Calculated properties

r2SCAN+U gives cesium cobalt oxide (CsCoO2) (space group Fmmm) a volume of 22 Å³/atom.

DFT (r2SCAN) gives Mn2Th4As3N4 (space group I4/mmm) a volume of 20 Å³/atom.

DFT (r2SCAN) gives lead titanium technetium oxide (Pb2TiTcO6) (space group Imma) a volume of 14 Å³/atom.

r2SCAN+U predicts that copper manganese fluoride (Cu2Mn3F10) (space group P-1) has a volume of 13 Å³/atom.

DFT (r2SCAN) predicts that lithium titanium fluoride (Li3Ti4F18) (space group R-3) has a volume of 17 Å³/atom.

r2SCAN+rVV10 gives cesium bismuth chloride (Cs3Bi2Cl9) (space group R3m) a volume of 32 Å³/atom.

r2SCAN+U gives rubidium indium titanium fluoride (RbInTiF6) (space group F-43m) a volume of 18 Å³/atom.

DFT (r2SCAN) predicts that scandium beryllium silicide (Sc2BeSi3) (space group P6/mmm) has a volume of 16 Å³/atom.

DFT (r2SCAN) gives lithium strontium nitride (LiSrN2) (space group Amm2) a volume of 13 Å³/atom.

DFT (r2SCAN) predicts that PrMg5Pt3 intermetallic (space group Amm2) has a volume of 20 Å³/atom.

r2SCAN+U predicts that barium manganese rhenium oxide (Ba2MnReO6) (space group Fm-3m) has a volume of 14 Å³/atom.

Experimentally, Cs2S (Pnma) has a volume of 39.93 Å³/atom (diffraction). DFT-PBE predicts that cesium sulfide (Cs2S) (space group Fm-3m) has a volume of 46 Å³/atom.

DFT (r2SCAN) predicts that lead titanium molybdenum oxide (Pb2TiMoO7) (space group Ima2) has a volume of 14 Å³/atom.

r2SCAN+D4 gives hafnium zirconium oxide (Hf2ZrO6) (space group P-31m) a volume of 14 Å³/atom.

r2SCAN+U predicts that magnesium vanadium oxide (MgV3O4) (space group C2/m) has a volume of 10 Å³/atom.

r2SCAN+rVV10 gives NaF·3H2O (space group Cm) a volume of 8 Å³/atom.